- Ba2LaIrO6 [C2/m, no. 12]: r²SCAN lattice constant a 10.48 Å, lattice constant b 6.036 Å, lattice constant c 6.113 Å, density 7.384 g/cm³, mean distance to the nearest neighbour 2.174 Å, β of the conventional cell 125.3 °
- Sn [Cmcm, no. 63], +1.5% biaxial strain parallel to (001): r²SCAN lattice constant a 4.711 Å, lattice constant b 13.10 Å, lattice constant c 15.14 Å, density 5.064 g/cm³, mean distance to the nearest neighbour 2.853 Å, shortest distance from Sn to its first shell of neighbours 2.839 Å [lab value: unstrained Sn (white tin (β, body-centred tetragonal), I41/amd): density 7.3 g/cm³]
- ordered Cd0.375Zn0.625S0.5Se0.5 [P3m1, no. 156], at 2 GPa: HSE06 lattice constant a 3.994 Å, lattice constant c 26.48 Å, density 5.032 g/cm³, mean distance to the nearest neighbour 2.422 Å, shortest distance from Zn to its first shell of neighbours 2.318 Å, longest distance from Zn to its first shell of neighbours 2.447 Å
- Ca3SiO [Pnma, no. 62]: HSE06 lattice constant a 6.654 Å, lattice constant b 9.419 Å, lattice constant c 6.674 Å, density 2.609 g/cm³, mean distance to the nearest neighbour 2.513 Å, shortest distance from O to its first shell of neighbours 2.365 Å [lab value: a = 6.666, b = 9.426, c = 6.676 Å (diffraction, on the paper's own axes)]
- NiPt3Si8 [Pm-3m, no. 221]: r²SCAN lattice constant a 5.679 Å, density 7.875 g/cm³, mean distance to the nearest neighbour 2.404 Å, shortest distance from Ni to its first shell of neighbours 2.375 Å, longest distance from Ni to its first shell of neighbours 2.375 Å
- ordered ZrTa2MoSi1.5Ge0.5 [C2, no. 5]: r²SCAN lattice constant a 8.827 Å, lattice constant b 8.766 Å, lattice constant c 5.137 Å, density 10.49 g/cm³, mean distance to the nearest neighbour 2.610 Å, β of the conventional cell 90.01 °
- HfSn3S4Se2Te2 [Cm], -0.8% biaxial strain in the (001) plane: r2SCAN+D3(BJ) lattice constant a 12.53 Å, lattice constant b 7.500 Å, lattice constant c 9.101 Å, density 5.719 g/cm³, mean distance to the nearest neighbour 2.620 Å, shortest distance from Sn to its first shell of neighbours 2.603 Å
- MnFeCoNi [Pmmm, no. 47], at 3 GPa: PBEsol lattice constant a 3.474 Å, lattice constant b 3.468 Å, lattice constant c 3.454 Å, density 9.112 g/cm³, mean distance to the nearest neighbour 2.448 Å, mean distance from the Co site to its 12 nearest neighbours 2.451 Å
- La2SbSe [Imma, no. 74]: r²SCAN lattice constant a 8.982 Å, lattice constant b 12.69 Å, lattice constant c 8.957 Å, density 6.226 g/cm³, mean distance to the nearest neighbour 3.151 Å
- MgZnSiAl2 [I4mm], +3% uniaxial strain along [110]: r²SCAN lattice constant a 4.058 Å, lattice constant c 10.80 Å, density 3.209 g/cm³, mean distance to the nearest neighbour 2.541 Å, shortest distance from Mg to its first shell of neighbours 2.979 Å, longest distance from Mg to its first shell of neighbours 3.517 Å
- wurtzite-stannite Cu2HgGeS4: HSE06 lattice constant a 7.730 Å, lattice constant b 6.590 Å, lattice constant c 6.336 Å, density 5.439 g/cm³, mean distance to the nearest neighbour 2.293 Å, shortest distance from Ge to its first shell of neighbours 2.231 Å [lab value: a = 7.688, b = 6.556, c = 6.314 Å (X-ray powder diffraction, on the paper's own axes), density 5.526 g/cm³ (wurtz-stannite, 300 K, X-ray)]
- alpha-Ta2C [P-3m1]: r²SCAN lattice constant a 3.114 Å, lattice constant c 4.945 Å, density 14.95 g/cm³, mean distance to the nearest neighbour 2.192 Å [lab value: a = 3.104, c = 4.941 Å (Mo2C type, pseudohexagonal), density 15.1 g/cm³ (298 K)]
- Al7PSb6 [I-4m2, no. 119]: HSE06 lattice constant a 4.292 Å, lattice constant c 42.45 Å, density 4.037 g/cm³, mean distance to the nearest neighbour 2.616 Å, shortest distance from P to its first shell of neighbours 2.474 Å, longest distance from P to its first shell of neighbours 2.474 Å
- Nb5Ir7 [Pmm2, no. 25], -1.2% strain applied along the [010] axis: r²SCAN lattice constant a 2.837 Å, lattice constant b 13.55 Å, lattice constant c 4.849 Å, density 16.13 g/cm³, mean distance to the nearest neighbour 2.737 Å, shortest distance from Ir to its first shell of neighbours 2.704 Å
- Sr3Fe2O4Cl2 [I4/mmm, no. 139]: r²SCAN lattice constant a 4.003 Å, lattice constant c 22.09 Å, density 4.779 g/cm³, mean distance to the nearest neighbour 2.364 Å [lab value: a = 4.01, c = 22.65 Å]
- WVSTe3 [P3m1, no. 156], magnetic moments reversed on every other (0001) plane: r2SCAN+rVV10 lattice constant a 3.471 Å, lattice constant c 27.33 Å, density 7.564 g/cm³, mean distance to the nearest neighbour 2.610 Å